LDA gives a sheet of 2H-tantalum disulfide (1-layer) an electron work function of 6.19 eV. As measured, TaS2 (P63/mmc) has a work function of 5.6 eV.
PBEsol predicts that RuCoNiAl (F-43m) (remark: without LO-TO splitting) has a highest phonon wavenumber at q = 0 (without LO–TO splitting) of 348 cm^-1.
PBE predicts that substitutional In on the Sn site (InSn) in rhombohedral CaSnF6 (R-3) (on 1 of 4 sublattice sites) has an energy of substitution of 3.64 eV.
PBEsol gives a neutral Te vacancy (site 3 of 3) in Zn2STe (P3m1) (36-atom cell) a mean radial displacement of the defect's first coordination shell (positive outward) of -0.398 angstrom and a displacement d_max of the most displaced host atom of 0.667 angstrom.
PBEsol gives the (11-20) face of trigonal GaAl2As2P (P3m1) (4.0 Å thick film) a γ_surf of 0.67 J/m^2.
r2SCAN gives spinel MgIn2O4 (Fd-3m) a Γ-point frequency of the computational cell's topmost phonon branch of 596.3 cm^-1.
PBE gives zinc-blende SnC (F-43m) an a-axis lattice constant of 5.078 angstrom, a calculated density of 6.629 g/cc, a mean NN distance of 2.199 angstrom and an average distance between Sn and its 4 nearest neighbours of 2.199 angstrom.
RPBE predicts that WSiGe (Cmmm) (remark: doubtful: it includes the strain energy of another functional's geometry) has a formation energy of -0.03 eV/atom.
optB86b-vdW gives a sheet of monoclinic HfS3 (hafnium trisulfide) (P2_1/m) (1-layer) (remark: doubtful: it includes the strain energy of another functional's geometry) a formation energy of -1.35 eV/atom.
optB88-vdW predicts that a neutral Al vacancy in AgCuAl (P3m1) (27-atom cell, from the pure elements) has a defect formation energy of 0.98 eV.
r2SCAN gives monoclinic ZrHfGe2Si2 (C2) an atomic volume of 17.0 Å3/atom.
HSE06@PBE gives a neutral O vacancy (site 1 of 5) in MgZn4O5 (Cm) (30-atom cell) a theoretical width of the largest electronic gap close to E_F of 3.176 eV and a theoretical energy separation between the highest filled and lowest empty states of 3.176 eV. When Mg0.2Zn0.8O (wurtzite, P63mc) is measured, the band gap is 3.58 eV (film, 300 K, UV-Vis transmittance and reflectance).
r2SCAN gives rhombohedral InGaS3 (R3c) an atomic volume of 20.2 Å3/atom.
rev-vdW-DF2 predicts that a neutral Mo-on-Ti antisite in TiMoTe4 (P-6m2) (under +1.5% of biaxial strain in the (0001) plane, 24-atom cell, from the pure elements) has a defect formation energy of 1.62 eV.
PBE predicts that the (100) face of ThCr2Si2-type ScCo2Si2 (5.6 Å thick film) has a density of states N(E) averaged over approximately E_F ± 0.2 eV of 0.755 states/eV per atom.
PBE predicts that a neutral O vacancy in alpha-quartz GeO2 (P3121) (27-atom cell) has a theoretical width of the largest electronic gap close to E_F of 2.803 eV and a theoretical energy separation between the highest filled and lowest empty states of 2.803 eV. In experiments on undoped GeO2 (hexagonal, quartz type, P3121), the band gap is 6.6 eV.
PBE predicts that the (11-20) surface of wurtzite ZnTe (P63mc) (4.4 Å film) has an E_vac − E_CBM of 2.95 eV. As measured, ZnTe (zincblende, F-43m) has an electron affinity of 3.53 eV.
r2SCAN gives the (11-20) surface of MgS2 (R-3m) (7.9 Å film) a theoretical band gap E_g of 1.53 eV.
PBE predicts that tetragonal BaSrAl7Ge (P4mm) has a density of states N(E) averaged over approximately E_F ± 0.4 eV of 0.342 states/eV per atom.
LAK gives 4H-germanium a theoretical direct band gap of 0.304 eV.
PBE predicts that the (11-20) face of hexagonal TaSiC2 (P6_3mc) (4.8 Å thick film) has a mean NN distance of 1.884 angstrom, a distance between the top and bottom atomic planes of the slab of 3.353 angstrom and a minimum nearest-neighbour distance of 1.792 angstrom.
PBE gives a sheet of Cr2Si2TeS5 (remark: not the ground state) a formation energy of -0.53 eV/atom.
PBE gives a neutral vacancy on the Sb sublattice (VSb) in tetragonal Cu4SbAs (P4mm) (24-atom simulation cell) a mean radial displacement of the defect's first coordination shell (positive outward) of -0.067 angstrom and a displacement d_max of the most displaced host atom of 0.107 angstrom.
PBE gives the (11-20) face of rhombohedral MgIn2N2 (R-3m) (8.3 Å thick film) an ionization potential of 4.19 eV.